At the HSE06 level, Cᵢ⁰ in ordered Ta₀.₅Nb₁.₅CN (space group P6̄m2, No. 187) (32-atom cell) shows a N(E) within ~0.4 eV of EF of 0.232 states/eV per atom.
According to HSEsol, a (110) slab of F₆GeTl₂ (space group Fm3̄m, No. 225) (6.0 Å film) has an E_vac − E_VBM of 8.67 eV.
At the r2SCAN level, a (010) slab of Ga₂MnO₈W (space group Cmmm, No. 65) (10.0 Å film) shows a maximum site-projected spin moment of 2.651 μB.
At the r2SCAN level, Csᵢ⁰ in CsF₃Sr (space group P4/mbm, No. 127) (30-atom cell, from the pure elements) shows a ΔEf of 4.32 eV.
According to SG4, Ag₂GeS₃ (space group Cmc2₁, No. 36) has a theoretical largest gap near EF of 0.536 eV and a theoretical HOMO-LUMO gap of 0.536 eV. When it is measured, the band gap is 1.98 eV (optical absorption edge).
According to PBEsol, AlW₅ (space group C2/m, No. 12) has a N(E) within ~0.4 eV of EF of 0.543 states/eV per atom, a Hill-averaged shear modulus GH of 127.7 GPa, a modulus of elasticity (Hill average) of 331.4 GPa, a maximum zone-centre vibrational frequency of the computational cell of 323.0 cm^-1, a νH of 0.297 and a polycrystalline longitudinal sound velocity of 5.122 km s⁻¹.
At the PBEsol level, CrRh4 (space group I4/m) (remark: without LO-TO splitting) shows a highest Γ-point phonon frequency of 234 cm^-1.
According to LDA, N_C in CNb₂Se₂ (space group P3̄m1, No. 164) (25% N) has a N(E) within ~0.4 eV of EF of 0.243 states/eV per atom.